First-principles data

Calculations on tetragonal As4BeCuGe2 in I-42m, #121 with HSE06 yield a computed VBM–CBM gap of 0.00 eV. Calculations on Ba2ZrTiN4 in P4mm with LDA yield a computed VBM–CBM gap of 0.66 eV. Calculations on trigonal Cu3RbSe2 in P-3m1, #164 with PBEsol yield a computed VBM–CBM gap of 1.23 eV. In the lab, BaZr0.5Sn0.5O3 (alloy, Pm-3m) shows a band gap of 4.2 eV (UV-vis diffuse reflectance at room temperature). With B1WC, we obtain for Ba2ZrSnO6 in P4/mmm a computed VBM–CBM gap of 3.81 eV.